DFT results

crystal & space group & system & measured & theory & remark & volume [Å³ per atom] \\
\hline
TiAuZn2 & F-43m & - & - & PBEsol & - & 15.1 \\
Cs2TiF6 & No. 225 & - & Cs2TiF6 (P-3m1): volume = 18.59 Å³/atom (295 K, diffraction) & HSE06 & - & 21.3 \\
AlNiCu & No. 99 & - & - & HISS & - & 12.0 \\
Ti4AsSiN2 & P-6m2 & - & - & r2SCAN & - & 12.6 \\
SrCuGe & I41md & - & - & PET-MAD-S 1.6 (machine-learned potential) & - & 23.1 \\
BaPdSbO6 & No. 149 & - & - & SevenNet-0 (machine-learned potential) & - & 16.1 \\
LiZn2InO4 & No. 121 & - & - & PET-MAD-S 1.6 (machine-learned potential) & - & 12.3 \\
Ca2OsO6 & No. 147 & - & - & MACE-MPA-0 (machine-learned potential) & - & 12.2 \\
CdIr2Sn2 & No. 164 & +3% (0001) biaxial strain & - & OFR2 & - & 19.8 \\
chalcopyrite BeSiN2 & No. 122 & - & BeSiN2 (Pna21): volume = 8.36 Å³/atom (diffraction) & PBEsol & - & 8.3 \\
Sc5Co4Ni & P4/mmm & +2.4% uniaxial strain along [100] & - & SevenNet-l3i5 (machine-learned potential) & - & 15.5 \\
CdPb2S3 & No. 71 & -1.6% (001) biaxial strain & - & r2SCAN & - & 24.1 \\
MgAs2O6 & No. 162 & -2.4% uniaxial strain parallel to [11-20] & - & r2SCAN & - & 9.9 \\
K4AuI2Cl & P2/m & - & - & PBEsol+D3 & - & 37.1 \\
Ba2Zn4BiP3 & No. 21 & - & - & MACE-MPA-0 (machine-learned potential) & doubtful: it relaxed to a cell whose proportions differ from the given one's by over 8% & 22.6 \\
Zr2Cu3Ga & No. 166 & - & - & PET-OMat-S (machine-learned potential) & - & 15.7 \\
pyrite-type MgSe2 & No. 205 & - & - & PBEsol & - & 22.1 \\
Tl2NaRhF6 & Fm-3m & - & volume = 15.49 Å³/atom (diffraction) & PBEsol & - & 15.1 \\
ScGaAl2O6 & No. 160 & - & - & AM05 & - & 10.1 \\
Zr2AuZn & No. 25 & - & - & r2SCAN & - & 19.0 \\
ScPt2Al & P63/mmc & - & - & r2SCAN+D3(BJ)-ATM & - & 16.8 \\
AgInSn & No. 10 & - & - & PBEsol & - & 22.5 \\
InGa3N4 & P-4m2 & - & - & r2SCAN & - & 12.4 \\
KInH2F4 & No. 97 & - & - & LDA & - & 13.0 \\
TiZr5C3 & R3 & - & - & SG4 & - & 16.3 \\
NiPt3Al & Cm & - & - & PBEsol & - & 13.9 \\
Y2Sc3In2N7 & R3m & -4.5% biaxial strain in the (0001) plane & - & PBEsol & - & 11.6 \\
CsCuS & No. 63 & +2.4% uniaxial strain parallel to [010] & - & PBEsol & - & 32.7 \\
Al2PAs & No. 156 & -1.2% (0001) biaxial strain & - & r2SCANh & - & 21.1 \\
YTiS & P4/nmm & - & - & HSE06 & - & 20.6 \\
MgCdZnSe3 & No. 156 & - & - & MACE-MPA-0 (machine-learned potential) & - & 27.0 \\
A15 Mo3Si & Pm-3n & - & volume = 14.61 Å³/atom (diffraction) & LDA & - & 14.1 \\